Simulation summary

Mg2ZnO3 (Pmmm, #47), neutral point defect Mg_Zn, 48-atom cell, from the pure elements
functional: PBEsol
formation energy: -2.87 eV

ordered In0.5Ga0.5Se (P63mc, #186), 2D form, 4 layers
functional: PBE+D3(BJ)
remark: doubtful
hole effective mass (harmonic mean over directions): 1.452 m_0

Mn2ZnS3(001) surface (Immm, #71), 5.3 Å film
functional: PBEsol
remark: not the ground state
avg. NN distance rNN: 2.436 Å
vertical distance between the film's topmost and bottommost nuclei: 3.555 Å
min. internuclear distance: 2.381 Å

w-BN (P63mc), (11-20) surface, 5.1 Å film
functional: PBE
remark: doubtful: it includes the strain energy of another functional's geometry
surface energy per unit area: 2.13 J m⁻²

MgInAlO4(11-20) surface (R3m, #160), 8.3 Å film
functional: PBE0
EA: 3.07 eV

TaNbO5(100) surface (Pmn21, #31), 9.5 Å film
functional: PBEsol
EA: 3.96 eV

B1 titanium carbide(001) surface, 12.9 Å film
functional: r2SCAN
workfunction: 4.55 eV
observed: work function = 3.8 eV ((001) face, experiment quoted from Oshima et al.)

LaGd3O6 (Pm, #6), point defect P_O (site 1 of 6), 1 in 18
functional: r2SCAN
net spin magnetization integrated over the cell: 64 μB
highest spin magnetic moment among all atomic sites: 6.867 μB

RuNi3 (Pmmn), (100) surface, 4.1 Å film
functional: optB88-vdW
workfunction: 5.18 eV

aluminum nitride (AlN) (F-43m, #216)
functional: PBEsol
G_VRH: 118.7 GPa
Young's modulus (Voigt–Reuss–Hill average): 297.4 GPa
C11: 286.1 GPa
C12: 157.5 GPa
C44: 178.8 GPa
VRH Poisson's ratio: 0.253
observed: AlN (P63mc): shear modulus = 127 GPa (ceramic, hot pressed, 1% porosity), Poisson's ratio = 0.24 (ceramic, 298 K, hot-pressed); AlN (hexagonal, P63mc): Young's modulus = 350 GPa (ceramic)

silver bifluoride (AgHF2) (R-3m, #166)
functional: PBE
remark: doubtful: it includes the strain energy of another functional's geometry
formation energy per atom: -1.30 eV/atom

ordered W0.25Mo0.75O3 (Pm, #6)
functional: rVV10
a: 3.907 Å
b lattice parameter: 3.731 Å
c: 14.15 Å
lattice parameter β (conventional cell): 90.08 °

CrSi2 (P6422), (0001) surface, 6.4 Å film
functional: r2SCAN
remark: doubtful: it includes the strain energy of another functional's geometry
surface energy per unit area: 2.02 J m⁻²

LiGaAsI (R3m, #160)
functional: MACE-MPA-0 (machine-learned potential)
G_VRH: 14.95 GPa
Young's modulus (Voigt–Reuss–Hill average): 38.65 GPa
C11: 64.73 GPa
C12: 22.32 GPa
C13: 16.55 GPa
C33: 44.72 GPa

ordered Zr0.5Ti0.5Si2 (F222, #22), neutral point defect B_i, 36-atom cell, from the pure elements
functional: PBEsol
formation energy: -0.07 eV

Ga2Al2SbAs3 (Fmm2, #42)
functional: PET-MAD-S 1.6 (machine-learned potential)
formation energy per atom: -0.44 eV/atom